First-principles data

rhombohedral O6 Pb2 Ti1 Zr1 (space group R3m) (ε_biax = -0.8% in the (0001) plane) was studied in PBEsol, where its a-axis length equals 5.661 Å, its c equals 14.26 Å, its volumetric mass density equals 8.174 g/cm3, its avg. NN distance r_NN equals 2.055 Å, its shortest O–neighbor distance in the first coordination shell equals 1.889 Å and its longest O bond length in the first coordination shell equals 2.050 Å. Within PBE+U, Co2NiBi6O18 (space group P321) is found to have an a-axis length of 9.032 Å and a c of 5.016 Å. hexagonal Cr1 S4 Ta1 (space group P-6m2) (under an applied pressure of 2 GPa) was studied in rev-vdW-DF2, where its a-axis length equals 3.172 Å, its c equals 11.73 Å, its volumetric mass density equals 5.867 g/cm3, its avg. NN distance r_NN equals 2.381 Å, its shortest Cr–neighbor distance in the first coordination shell equals 2.321 Å and its longest Cr bond length in the first coordination shell equals 2.321 Å. tetragonal Hf1 Mo1 N3 Ti1 (space group I4mm) was studied in PBEsol, where its a-axis length equals 3.070 Å, its c equals 13.12 Å, its volumetric mass density equals 9.779 g/cm3 and its avg. NN distance r_NN equals 2.104 Å. monoclinic NbTe2 (space group C2/m) was studied in PBE+D3(BJ), where its a-axis length equals 14.39 Å, its b-axis lattice constant equals 3.605 Å, its c equals 9.205 Å, its volumetric mass density equals 7.697 g/cm3, its avg. NN distance r_NN equals 2.740 Å and its β (conventional cell) equals 109.4 degrees. Measurements on it find a = 19.321, b = 3.634, c = 9.308 Å (295 K, powder XRD, on the paper's own axes) and a density of 7.6 g/cm³. orthorhombic Co3 Dy2 Ga9 (space group Cmcm) was studied in PBE, where its a-axis length equals 12.74 Å, its b-axis lattice constant equals 7.390 Å and its c equals 9.427 Å. Within PBEsol, orthorhombic Co1 Fe1 Ni2 (space group Pmm2) (ε_biax = +1.6% in the (010) plane) is found to have an a-axis length of 3.529 Å, a b-axis lattice constant of 3.440 Å, a c of 10.59 Å, a volumetric mass density of 8.995 g/cm3, an avg. NN distance r_NN of 2.455 Å and a shortest Co–neighbor distance in the first coordination shell of 2.446 Å. Within PBEsol, Cu2GaInSe4 (space group I-4) (+2.4% biaxial strain in the (001) plane) is found to have an a-axis length of 5.798 Å, a c of 11.01 Å, a volumetric mass density of 5.633 g/cm3, an avg. NN distance r_NN of 2.433 Å, a shortest Ga–neighbor distance in the first coordination shell of 2.457 Å and a longest Ga bond length in the first coordination shell of 2.457 Å.